harmonic phonons in HSE06 (as a correction to r²SCAN's) predicts that CaZr5O11 in Cmcm has a lowest ω_opt(Γ) from HSE06 (< 0 if imaginary) of 47 cm⁻¹, a highest zone-centre mode wavenumber from HSE06 neglecting LO/TO splitting of 852 cm⁻¹, a wavenumber of the softest cell-doubling phonon with the HSE06 hybrid functional (negative when imaginary) of 28 cm⁻¹, a largest imaginary phonon frequency (HSE06, given as negative, 0 if none) of 0 cm⁻¹, a phonon ω_max (HSE06) of 861 cm⁻¹ and a mean phonon wavenumber at the HSE06 level of 349 cm⁻¹.

harmonic phonons in HSE06 (as a correction to r²SCAN's) gives Li5YS4 in P2/m (element: Li) a lowest ω_opt(Γ) from HSE06 (< 0 if imaginary) of 97 cm⁻¹, a highest zone-centre mode wavenumber from HSE06 neglecting LO/TO splitting of 439 cm⁻¹, a wavenumber of the softest cell-doubling phonon with the HSE06 hybrid functional (negative when imaginary) of 46 cm⁻¹, a largest imaginary phonon frequency (HSE06, given as negative, 0 if none) of 0 cm⁻¹, a phonon ω_max (HSE06) of 488 cm⁻¹ and a mean phonon wavenumber at the HSE06 level of 257 cm⁻¹.

harmonic phonons in HSE06 (as a correction to r²SCAN's, with PBEsol+U's Born charges) predicts that Sr2MnWO6 in P21/c (element: O) has a lowest ω_opt(Γ) from HSE06 (< 0 if imaginary) of 81 cm⁻¹, a highest zone-centre mode wavenumber from HSE06 neglecting LO/TO splitting of 837 cm⁻¹, a wavenumber of the softest cell-doubling phonon with the HSE06 hybrid functional (negative when imaginary) of 61 cm⁻¹, a largest imaginary phonon frequency (HSE06, given as negative, 0 if none) of 0 cm⁻¹, a phonon ω_max (HSE06) of 837 cm⁻¹ and a mean phonon wavenumber at the HSE06 level of 309 cm⁻¹. In experiments on it, the highest zone-centre phonon is 830 cm⁻¹ (powder, Raman).

harmonic phonons in HSE06 (as a correction to r²SCAN's) predicts that KLi2BO3 in Pnma, no. 62 has a lowest ω_opt(Γ) from HSE06 (< 0 if imaginary) of 42 cm⁻¹, a highest zone-centre mode wavenumber from HSE06 neglecting LO/TO splitting of 1354 cm⁻¹, a wavenumber of the softest cell-doubling phonon with the HSE06 hybrid functional (negative when imaginary) of 30.2 cm⁻¹, a largest imaginary phonon frequency (HSE06, given as negative, 0 if none) of 0 cm⁻¹, a phonon ω_max (HSE06) of 1414 cm⁻¹ and a mean phonon wavenumber at the HSE06 level of 466 cm⁻¹.